Within GGA-PBE, Ag3Ni3In2Sb2 (Pmm2) (remark: doubtful: it includes the strain energy of another functional's geometry) is found to have a formation energy per atom of 0.06 eV/atom.
Measurements on RbGd3F10 (P63mc) find a volume of 14.73 Å³/atom (293 K, diffraction). RbGd3F10 (#225) was studied in PBE+U, where its V/N equals 15.2 Å^3/atom.
Within MS2, vanadyl molybdate (#107) (remark: doubtful: it includes the strain energy of another functional's geometry) is found to have a formation energy per atom of -2.04 eV/atom.
Within SevenNet-0 (machine-learned potential), Y2InGaO6 (#187) is found to have a formation energy per atom of -2.66 eV/atom.
An atomically thin sheet of BiSbSe2Te was studied in GGA-PBE, where its electron effective mass m* equals 0.11 m0.
plumbic bromide (#215) was studied in r2SCAN+rVV10, where its V/N equals 35.3 Å^3/atom.
Within SCAN, In2GeSiO7 (#8) (biaxial ε_∥ = +1.5%, (001) plane) is found to have a theoretical direct gap E_g,dir of 2.938 eV.
LiBe2SiGe (P4/nmm) (-1.5% biaxial strain in the (001) plane) was studied in GGA-PBE, where its theoretical band gap equals 0.00 eV.
Within GGA-PBE, K2Mn2O3 (#14) is found to have a net magnetic moment μ of 1.43 μB per atom.
Within GW (G₀W₀@PBE), half-Heusler VRuSb (#216) is found to have a theoretical band gap of 0.57 eV.
Within vdW-DF-cx, PSN (#123) (remark: doubtful) is found to have an electron effective mass m* of 0.42 m0.
HfPtSe4 (#10) (biaxial ε_∥ = -2.4%, (100) plane) was studied in PBE+D3(BJ), where its lattice parameter a equals 6.010 Å, its unit-cell edge length b equals 3.653 Å, its cell length c equals 5.961 Å, its mass density equals 8.757 g/cc, its mean distance to the closest neighbouring atom equals 2.570 Å and its shortest Pt nearest-neighbour distance equals 2.537 Å.
ordered In0.5Ga0.5Te (#140) (at 4 GPa, starting from the I4/mcm structure) was studied in r2SCAN meta-GGA, where its enthalpy relative to the I222 phase equals -56.58 meV per atom.
GeSnS3Se (#156) was studied in PET-OMat-S+D3(BJ) (machine-learned potential), where its formation energy per atom equals -0.36 eV/atom.
strontium zirconium trioxide (#221) (at 5 GPa) was studied in GGA-PBEsol, where its lowest zone-center optical phonon frequency (negative if imaginary) equals -75.74 1/cm.
Sc2TiBiO6 (#146) (+2.4% equibiaxial strain in (11-20), other strain components zero) was studied in GGA-PBEsol, where its mean distance to the closest neighbouring atom equals 2.053 Å, its shortest Bi nearest-neighbour distance equals 2.293 Å and its distance from Bi to its farthest first-shell neighbor equals 2.329 Å.